YAl2N3 (space group Cmc21) was studied in r²SCAN, where its formation energy equals -1.64 eV per atom.
BCT-zinc monoxide was studied in HSE, where its calculated band gap equals 2.50 eV. Experimentally, ZnO (P63mc) has a band gap of 3.4 eV (298 K).
Within r²SCAN, InAlCl4 (space group P21/c) is found to have a volume of 29.8 Å³ per atom. In the lab, InAlCl4 (Pnma) shows a volume of 29.78 Å³/atom (298 K, diffraction).
The (10-11) surface of PdAl3 (space group P63/mmc) was studied in GGA-PBEsol (remark: perhaps lowered by a distortion), where its surface energy equals 0.61 J/m².